| compound | space group | case | theory | remark | result | lab value |
|---|---|---|---|---|---|---|
| ordered Cd0.8Zn0.2S0.8Se0.2 | Imm2, no. 44 | - | DFT (PBEsol) | - | calculated largest spacing between adjacent energy levels near the Fermi level 0.922 eV; calculated energy separation between the highest filled and lowest empty states 0.922 eV | - |
| calcium orthostannate | Pbam, no. 55 | Au substitutional on Sn, 1 in every 4 substituted | HSE06 hybrid DFT | doubtful | calculated largest spacing between adjacent energy levels near the Fermi level 1.611 eV | undoped Ca2SnO4 (Pbam): band gap = 5.05 eV |
| NaP2SbS6 | P2_1, no. 4 | Se substitutional on S (site 5 of 6), 1 in every 24 substituted | DD-r2SCANH | - | calculated largest spacing between adjacent energy levels near the Fermi level 3.503 eV; calculated energy separation between the highest filled and lowest empty states 3.503 eV | - |
| GaAl2PAs2 | P3m1 | Si substituting for P (next to 1 Al and 3 Ga), 1 in 8 | r2SCAN meta-GGA | - | calculated largest spacing between adjacent energy levels near the Fermi level 1.498 eV; calculated energy separation between the highest filled and lowest empty states 0.000 eV | - |
| ordered W0.5Mo0.5STe | - | neutral S vacancy defect (next to 2 Mo and 1 W) in a sheet, 36-site supercell | HSE06 hybrid DFT | - | calculated largest spacing between adjacent energy levels near the Fermi level 1.072 eV; calculated energy separation between the highest filled and lowest empty states 1.072 eV | - |
| Al6As5Sb | R3 | Te substituting for Sb, 1 in 4 | r2SCAN meta-GGA | - | calculated largest spacing between adjacent energy levels near the Fermi level 1.827 eV; calculated energy separation between the highest filled and lowest empty states 0.000 eV | - |
| α-lead(II) oxide | P4/nmm, no. 129 | Ge substitutional on Pb, 1 in every 16 substituted | HSE06 hybrid DFT | - | calculated largest spacing between adjacent energy levels near the Fermi level 1.665 eV; calculated energy separation between the highest filled and lowest empty states 1.665 eV | undoped PbO (tetragonal alpha-PbO, P4/nmm): band gap = 1.9 eV (optical measurement) |
| rhombohedral BiAlO3 | R3c, no. 161 | - | HSE12 | - | calculated largest spacing between adjacent energy levels near the Fermi level 4.599 eV; calculated energy separation between the highest filled and lowest empty states 4.599 eV | - |
| GaB5P6 | P1, no. 1 | - | EV93 | - | calculated largest spacing between adjacent energy levels near the Fermi level 0.421 eV; calculated energy separation between the highest filled and lowest empty states 0.421 eV | - |
| SrGa4O7 | C2/c, no. 15 | P substitutional on O (site 1 of 4), 1 in every 14 substituted | HSE06 hybrid DFT | doubtful: the k-mesh, or the interpolation on it, may be too coarse | calculated largest spacing between adjacent energy levels near the Fermi level 0.868 eV; net spin magnetization integrated over the cell 0.000 μB; largest local magnetic moment (spin contribution) 0.000 μB | - |
| barium chromate | I4_1/a, no. 88 | W substitutional on Cr, 1 in every 10 substituted | DSH | - | calculated largest spacing between adjacent energy levels near the Fermi level 6.147 eV; calculated energy separation between the highest filled and lowest empty states 6.147 eV | undoped BaCrO4 (Pnma): optical gap = 2.63 eV (at an unstated temperature) |
| Cs4AuBr3 | Cmmm, no. 65 | - | HSE06 hybrid DFT | - | calculated largest spacing between adjacent energy levels near the Fermi level 3.896 eV; calculated energy separation between the highest filled and lowest empty states 3.896 eV | - |
| MgO2 | Pa-3 | Br substituting for Mg, 1 in 8 | DD-RSH-CAM | doubtful | calculated largest spacing between adjacent energy levels near the Fermi level 3.382 eV | MgO2 (Pa-3): optical gap = 4.41 eV (nanostructure, UV-Vis absorption) |
| Ca4IrO6 | R-3c | Sb substituting for Ca (8-fold site), 1 in 16 | HSE06 hybrid DFT | - | calculated largest spacing between adjacent energy levels near the Fermi level 2.264 eV; calculated energy separation between the highest filled and lowest empty states 0.189 eV; net spin magnetization integrated over the cell 3 μB; largest local magnetic moment (spin contribution) 0.545 μB | - |
| CaInVF6 | P312 | neutral Cu interstitial, 27-atom cell | r2SCAN meta-GGA | doubtful | calculated largest spacing between adjacent energy levels near the Fermi level 1.248 eV | - |
| CuHg2InSe4 | Cm | neutral In vacancy, 32-atom cell | HSE06 hybrid DFT | - | calculated largest spacing between adjacent energy levels near the Fermi level 0.327 eV; calculated energy separation between the highest filled and lowest empty states 0.000 eV | - |
| PbPdF4 | I4/mcm, no. 140 | Fe substitutional on Pd, 1 in every 4 substituted | HSE06 hybrid DFT | doubtful | calculated largest spacing between adjacent energy levels near the Fermi level 1.935 eV | - |
| CdZn4Te5 | Cm | neutral Te interstitial, 30-atom cell | HSE06 hybrid DFT | - | calculated largest spacing between adjacent energy levels near the Fermi level 1.700 eV; calculated energy separation between the highest filled and lowest empty states 1.700 eV | - |
| Al7P4As3 | C2, no. 5 | Sn substitutional on P (site 2 of 2), 1 in every 8 substituted | M08-SO | doubtful: a hybrid seldom loses a moment, so this one has probably kept a false state from its start | calculated largest spacing between adjacent energy levels near the Fermi level 1.331 eV; calculated energy separation between the highest filled and lowest empty states 0.000 eV; net spin magnetization integrated over the cell 0.000 μB; largest local magnetic moment (spin contribution) 0.005 μB | - |
| BaP3 | C2/m, no. 12 | As substitutional on P (3-fold site), 1 in every 24 substituted | DD-r2SCANH | - | calculated largest spacing between adjacent energy levels near the Fermi level 1.335 eV; calculated energy separation between the highest filled and lowest empty states 1.335 eV | - |
| LuSBr | Pmmn, no. 59 | I substitutional on S, 1 in every 8 substituted | DFT-LDA | - | calculated largest spacing between adjacent energy levels near the Fermi level 2.330 eV; calculated energy separation between the highest filled and lowest empty states 0.000 eV | - |
| HfZr2TiS8 | P-3m1 | O substituting for S (site 1 of 4), 1 in 24 | rVV10 | - | calculated largest spacing between adjacent energy levels near the Fermi level 0.425 eV; calculated energy separation between the highest filled and lowest empty states 0.425 eV | - |
| InGa3Al2N6 | P31m, no. 157 | neutral In antisite on the Al site, 36-site supercell | DD-r2SCANH | - | calculated largest spacing between adjacent energy levels near the Fermi level 3.743 eV; calculated energy separation between the highest filled and lowest empty states 3.743 eV | - |
| RbMgBiCl6 | P312, no. 149 | neutral Cl vacancy defect, 27-site supercell | M08-SO | doubtful | calculated largest spacing between adjacent energy levels near the Fermi level 3.888 eV | - |
| BaHfAs2O8 | P-3, no. 147 | Bi substitutional on As, with 16.7% bismuth | HSE12 | - | calculated largest spacing between adjacent energy levels near the Fermi level 4.323 eV; calculated energy separation between the highest filled and lowest empty states 4.323 eV | - |
| kesterite copper zinc germanium sulfide | - | Hf substitutional on Cu (site 1 of 2), 1 in every 10 substituted | r2SCAN+D3(BJ) | - | calculated largest spacing between adjacent energy levels near the Fermi level 0.486 eV; calculated energy separation between the highest filled and lowest empty states 0.000 eV | undoped Cu2ZnGeS4 (I-4): band gap = 2.25 eV (single crystal, spectroscopic ellipsometry at room temperature) |
| ordered Mg0.25Cd0.25Zn0.5O | P-42m, no. 111 | neutral Cd vacancy defect, 32-site supercell | r2SCAN+D3(BJ) | - | calculated largest spacing between adjacent energy levels near the Fermi level 1.349 eV; calculated energy separation between the highest filled and lowest empty states 0.000 eV | - |
| RaCo2F6 | P-31m, no. 162 | - | HSE06 hybrid DFT | doubtful | calculated largest spacing between adjacent energy levels near the Fermi level 5.044 eV | - |
| Al7As2Sb5 | Cm, no. 8 | - | AM05 | - | calculated largest spacing between adjacent energy levels near the Fermi level 0.384 eV; calculated energy separation between the highest filled and lowest empty states 0.384 eV | - |
| Cu3Nb2O8 | P-1 | - | HSE06 hybrid DFT | not the ground state; doubtful | calculated largest spacing between adjacent energy levels near the Fermi level 2.868 eV | Cu3Nb2O8 (P-1): band gap = 2.5 eV (film, 145 nm, 295 K, UV-vis absorption edge) |
| BaYBSe4 | P2_1/m, no. 11 | La substitutional on Ba, 1 in every 8 substituted | HSE06 hybrid DFT | - | calculated largest spacing between adjacent energy levels near the Fermi level 1.949 eV; calculated energy separation between the highest filled and lowest empty states 0.000 eV | - |
| CsRbTeF6 | P3, no. 143 | neutral Li at an interstitial site, 27-site supercell | DD-RSH-CAM | doubtful | calculated largest spacing between adjacent energy levels near the Fermi level 4.716 eV | - |